compound; symmetry; case; functional; result; measured
HgPbS₂; R-3m, No. 166; -; DFT (LDA); volume 22.2 Å³ per atom; -
HfGeSi₂O₈; I-4m2, No. 119; ε_biax = -1% in the (110) plane; SevenNet-0 (machine-learned potential); volume 10.3 Å³ per atom; -
Li2TaNbO6; Cm; -; MACE-MPA-0 (machine-learned potential); "shear modulus (Hill average) 29.91 GPa; Young's modulus (Hill average) 83.62 GPa; Poisson's ratio (Hill average) 0.398; longitudinal speed of sound in a polycrystal 5.958 km/s; transverse speed of sound in a polycrystal 2.455 km/s; elastic Debye temperature 353.2 K"; -
cementite (Fe3C); Pnma; +2% uniaxial strain along [001]; SevenNet-0 (machine-learned potential); volume 9.6 Å³ per atom; unstrained Fe3C (Pnma): volume = 9.67 Å³/atom (80 K, diffraction)